Computed values

We ran DFT (r2SCAN) on Cr2Tl in I4/mmm (+1.5% uniaxial strain along [001], other dimensions held) and found that its calculated band gap is 0.00 eV.
We ran DFT (LDA) on Fe4Co3Pd in Cmmm, No. 65 and found that its magnetic moment is 2.10 μB/atom.
We ran PBE+U on Dy2Mn3Sb3O14 in C2/m and found that its lattice constant a is 12.54 Å, its lattice constant b is 7.343 Å, its lattice constant c is 7.245 Å and its β of the conventional cell is 124.6 °.
We ran SCAN on VNb2N3 in C2/m, No. 12 and found that its density of states within about 0.4 eV of the Fermi level is 0.548 states/eV per atom.
We ran EAM (force field) on Fe7Ni in P-6m2, No. 187 and found that its volume is 11.8 Å³/atom.
We ran HSE06@PBE on KLiTa2O6 in R3, No. 146 and found that its calculated band gap is 4.67 eV.
When delta′-NbN in P63/mmc is calculated with DFT (PBEsol), the density of states within about 0.2 eV of the Fermi level is 0.200 states/eV per atom and the mean Fermi velocity is 4.761 10⁵ m/s.
We ran DFT (PBE) on MnFe4Ni11 in Cm, No. 8 (+2.4% biaxial strain in (010), no Poisson relaxation) and found that its mean distance to the nearest neighbour is 2.522 Å, its shortest distance from Mn to its first shell of neighbours is 2.547 Å and its longest distance from Mn to its first shell of neighbours is 2.638 Å.
When Sc3SnB in Pm-3m (at 6 GPa) is calculated with DFT (PBEsol), the volume is 18.4 Å³/atom. Experimentally, Sc3SnB (Pm-3m) at ambient pressure has a volume of 19.10 Å³/atom (diffraction).
When Ca2SnPBr3 in P4/mmm (+0.75% uniaxial strain along [100]) is calculated with DFT (r2SCAN), the lattice constant c is 5.862 Å, the density is 3.743 g/cm³, the mean distance to the nearest neighbour is 2.936 Å, the shortest distance from Br to its first shell of neighbours is 2.931 Å, the longest distance from Br to its first shell of neighbours is 2.993 Å and the mean transverse strain is -0.089 %.
When Nb2CAs MAX phase is calculated with DFT (LDA) (remark: doubtful: it includes the strain energy of another functional's geometry), the formation energy is -0.74 eV/atom.
We ran AM05 on CoCu3 in Cmmm, No. 65 and found that its magnetic moment is 0.35 μB/atom.
We ran DFT (PBE) on SiGe in P21/m and found that its electron effective mass is 0.27 m_e.
We ran MACE-MPA-0 (machine-learned potential) on RuCoAl2 in P4/mmm, No. 123 (remark: without LO-TO splitting) and found that its highest zone-center phonon is 356 cm-1.
We ran PET-MAD-S 1.6 (machine-learned potential) on Mo3Ag in P2/m (+3% uniaxial strain along [100], other dimensions held) and found that its energy relative to the unstrained cell is 12.73 meV/atom and its uniaxial stress, positive in tension is 8.099 GPa.
When MnFe2Ni in P4/mmm, No. 123 (-1% [001] uniaxial strain) is calculated with DFT (LDA) (remark: doubtful), the magnetic moment is 0.53 μB/atom.
When 2H-tungsten(IV) selenide (+2% isotropic strain within the (0001) plane) is calculated with DFT (LDA), the lowest optical phonon at the zone centre (negative if imaginary) is 24.39 cm⁻¹.
We ran DFT (PBE) on Al5NP4 in Imm2 and found that its volume is 18.4 Å³/atom.
When CdZnS2 in P3m1, No. 156 (+2.4% isotropic strain within the (10-10) plane) is calculated with PBE0@PBE, the calculated band gap is 2.68 eV.
When tetragonal lead(II) titanate (+2.4% strain along [100], no Poisson relaxation) is calculated with PET-OMat-S (machine-learned potential), the energy relative to the unstrained cell is 4.234 meV/atom and the uniaxial stress, positive in tension is 3.916 GPa.
We ran DFT (r2SCAN) on ZnIn2SiO6 in P4/mmm, No. 123 and found that its formation energy is -1.48 eV/atom.
When Pd2GaSb in Pmn21 (on the lattice of Ni2GaSb) is calculated with DFT (PBEsol), the mean distance to the nearest neighbour is 2.473 Å and the mean distance from the Pd site to its 10 nearest neighbours is 2.647 Å.
When Sn2Te3S in Cm, No. 8 (+3% isotropic strain within the (010) plane) is calculated with rev-vdW-DF2, the volume is 30.0 Å³/atom.
We ran MACE-MPA-0 (machine-learned potential) on InGa4AlN6 in P3m1, No. 156 and found that its lowest optical phonon at the zone centre (negative if imaginary) is 64.10 cm⁻¹.
We ran PBE+D3(BJ) on CdHgI4 in P-4m2 and found that its hole mass (harmonic mean over directions) is 0.547 m_e, its shear modulus (Hill average) is 5.54 GPa, its Young's modulus (Hill average) is 14.66 GPa, its elastic constant C11 is 30.22 GPa and its elastic constant C12 is 4.61 GPa.
We ran DFT (PBE) on Sr4SSe3 in R-3m, No. 166 (-0.5% [11-20] uniaxial strain) (remark: doubtful) and found that its electron effective mass is 0.40 m_e.
When NbW3S4Se4 in P3m1, No. 156 is calculated with PBE+D3(BJ), the calculated band gap is 0.00 eV.
We ran DFT (PBEsol) on SnSiO3 in Amm2, No. 38 (remark: doubtful: it includes the strain energy of another functional's geometry) and found that its formation energy is -1.26 eV/atom.
We ran DFT (PBE) on MgS (magnesium monosulfide) in P6_3mc, No. 186 (-1.5% strain along [1-100], no Poisson relaxation) and found that its mean distance to the nearest neighbour is 2.449 Å, its shortest distance from S to its first shell of neighbours is 2.446 Å and its longest distance from S to its first shell of neighbours is 2.460 Å.
We ran DFT (PBEsol) on ScInAlN3 in I4mm, No. 107 (+0.5% isotropic strain within the (001) plane) and found that its strain normal to the (001) plane is -0.411 %.
We ran GLLB-SC on a sheet of SnSSe and found that its calculated smallest direct gap is 1.981 eV.
When GaAlAsSb in P3m1, No. 156 (-1.6% isotropic strain within the (0001) plane) is calculated with DFT (LDA), the volume is 24.4 Å³/atom.